## Ga2B4As3Sb3 in P3m1, -1% biaxial strain in the (0001) plane
PET-OMat-S (machine-learned potential) results
volume: 19.0 Å³ per atom

## InAlPAs in R3m
PET-MAD-S 1.6 (machine-learned potential) results
mean lattice thermal conductivity at 300 K: 33.25 W/(m K)
lattice thermal conductivity across the c axis at 300 K: 35.12 W/(m K)
lattice thermal conductivity along the c axis at 300 K: 29.51 W/(m K)
mean lattice thermal conductivity at 300 K with a single isotope of each element: 33.33 W/(m K)

## NaBaNb2O6 in P4/mmm
BEEF-vdW results
density of states within about 0.2 eV of the Fermi level: 0.195 states/eV per atom

## Ru2Cu3 in I4/mmm
DFT-r2SCAN results
resistivity times mean free path, ρλ (along c): 21.14 10⁻¹⁶ Ω m²

## Zr2WTi3 in R-3m
DFT-HSE06 results
lowest optical phonon at the zone centre (negative if imaginary): -82.64 cm⁻¹

## Sr₂BeAs₂ in Cmc2₁, lattice parameters set to Sr₂BeP₂ values
rMS-RPBEl results
density of states within about 0.2 eV of the Fermi level: 0.078 states/eV per atom

## Mg3Zn3S2Te4 in Cm
DFT-r2SCAN results
lattice constant a: 18.48 Å
lattice constant b: 4.267 Å
lattice constant c: 8.595 Å
density: 4.254 g/cm³
mean distance to the nearest neighbour: 2.519 Å
β of the conventional cell: 103.7 °

## Sc₄Sb₃Se in Pm3̄m
DFT-HSE06 results
remark: without LO-TO splitting
highest zone-center phonon: 240 cm⁻¹

## A15 V₃Au
PET-OMat-S (machine-learned potential) results
volume: 14.5 Å³ per atom
expt.: V3Au (Pm-3m): volume = 15.57 Å³/atom (diffraction)

## zinc silicon nitride (ZnSiN₂) in I4̄2d, biaxially strained by -1% in the (110) plane
r²SCAN+D3(BJ) results
calculated smallest direct gap: 3.927 eV

## Zr₆Ge₂Al in P6̄2m
DFT (LDA) results
density of states within about 0.2 eV of the Fermi level: 1.114 states/eV per atom

## CdZn2SeTeS in Cm
DFT-PBEsol results
remark: without LO-TO splitting
highest zone-center phonon: 300 cm⁻¹

## Ba₃Sc₂O₆ in I4/mmm
DFT-r2SCAN results
electron effective mass: 1.09 electron masses

## LaSbS₂F₂ in Pmn2₁, biaxially strained by +0.75% in the (001) plane
PET-OMAD-S (machine-learned potential) results
energy relative to the unstrained cell: 1.050 meV/atom
mean in-plane stress, positive in tension: 1.111 GPa

## gallium telluride (GaTe) in R3̄m, +1.5% strain applied along the [112̄0] axis
DFT (LDA) results
lowest optical phonon at the zone centre (negative if imaginary): 46.31 cm⁻¹

## AgZn₂AlSe₂S₂ in Fmm2
MGGAC results
hole mass (harmonic mean over directions): 1.058 m_e